trigonal FeNiSe (space group No. 164) was studied in rev-vdW-DF2, where its volume per atom equals 15.5 Å^3/atom.

When CrSe (P63/mmc) is measured, the volume is 17.97 Å³/atom (diffraction). CrSe (space group P63/mmc) was studied in r2SCAN meta-GGA, where its volume per atom equals 19.3 Å^3/atom.

When KTaO3 (Pm-3m) is measured, the volume is 12.69 Å³/atom (298 K, diffraction). Within HSE06 hybrid DFT, cubic KTaO$_3$ (potassium tantalum oxide) (space group No. 221) is found to have a volume per atom of 12.7 Å^3/atom.

tetragonal La$_2$MnZnAs$_2$S$_2$ (space group No. 115) was studied in DFT (PBEsol), where its volume per atom equals 22.0 Å^3/atom.

Within MACE-MPA-0 (machine-learned potential), cubic Fe$_2$CrMn (space group No. 225) is found to have a volume per atom of 11.3 Å^3/atom.

Within rev-vdW-DF2, Tl2SnF2Cl4 (space group C2/m) (+2% biaxial strain in the (001) plane) is found to have a volume per atom of 25.2 Å^3/atom.

Experimentally, unstrained MnAlGe (P4/nmm) has a volume of 15.15 Å³/atom (diffraction). Within HSE06 hybrid DFT, Cu2Sb-type manganese aluminum germanide (-1% [100] uniaxial strain) (remark: doubtful) is found to have a volume per atom of 16.4 Å^3/atom.

Within PET-OMat-S (machine-learned potential), tetragonal Ti$_2$RuNi$_2$Ga$_5$ (space group No. 123) is found to have a volume per atom of 14.1 Å^3/atom.

tetragonal Pb$_4$HgSe$_5$ (space group No. 139) was studied in PET-OMat-S (machine-learned potential), where its volume per atom equals 29.0 Å^3/atom.

WGe2 (space group I4/mmm) was studied in DFT (PBEsol), where its volume per atom equals 14.9 Å^3/atom.

Within MACE-MPA-0 (machine-learned potential), orthorhombic Y$_6$CdIn$_5$ (space group No. 65) is found to have a volume per atom of 26.9 Å^3/atom.

Within DFT (PBEsol), tetragonal Nb$_2$Ag (space group No. 139) is found to have a volume per atom of 17.1 Å^3/atom.